Formula & Symmetry & System & Functional & Remark & Result & expt. \\
\hline
alpha-quartz SiO$_2$ & P3$_2$21 & +2% uniaxial deformation along [11$\bar{2}$0] & DFT-PBE & doubtful & orientationally averaged effective hole mass (harmonic average) 3.443 mₑ & - \\
chalcopyrite CuGaS$_2$ & I$\bar{4}$2d & - & DFT-PBE & - & orientationally averaged effective hole mass (harmonic average) 0.302 mₑ & hole mass = 0.69 m_e (single crystal, Hall-effect analysis) \\
Na$_2$CoSnO$_4$ & C2/m & biaxially strained by -2% in the (001) plane & DFT-PBE & doubtful & orientationally averaged effective hole mass (harmonic average) 5.234 mₑ & - \\
YScIn$_2$N$_4$ & Cm & - & DFT-r2SCAN & - & orientationally averaged effective hole mass (harmonic average) 0.573 mₑ & - \\
Cd$_2$SSe & Cm & - & DFT (LDA) & - & orientationally averaged effective hole mass (harmonic average) 0.200 mₑ & - \\
SiGeP$_2$O & P2$_1$ & biaxially strained by +1% in the (010) plane & DFT-PBEsol & - & orientationally averaged effective hole mass (harmonic average) 0.712 mₑ; strain energy 1.110 meV atom⁻¹; average in-plane stress (tensile positive) 1.073 GPa & - \\
YSc$_2$GaN$_4$ & I4/mmm & - & revPBE & - & orientationally averaged effective hole mass (harmonic average) 0.399 mₑ & - \\
CsPb$_2$I$_5$ & I4/mcm & - & PBEsol+D3 & - & orientationally averaged effective hole mass (harmonic average) 0.862 mₑ & - \\
HgZnS$_2$ & Cm & - & DFT-r2SCAN & - & orientationally averaged effective hole mass (harmonic average) 0.273 mₑ & - \\
sulvanite Cu3NbS4 & P-43m & -1% uniaxial strain along [001] & DFT (LDA) & - & orientationally averaged effective hole mass (harmonic average) 0.718 mₑ; strain energy 0.662 meV atom⁻¹; uniaxial tensile stress (negative in compression) -1.136 GPa & - \\
SnWO$_5$ & Pmn2$_1$ & (001) in-plane biaxial strain of -3%, no out-of-plane cell relaxation & vdW-DF2 & - & orientationally averaged effective hole mass (harmonic average) 2.228 mₑ & - \\
ScSb$_3$Se$_3$Te$_3$ & Cm & - & DFT-PBE & doubtful & orientationally averaged effective hole mass (harmonic average) 0.710 mₑ & - \\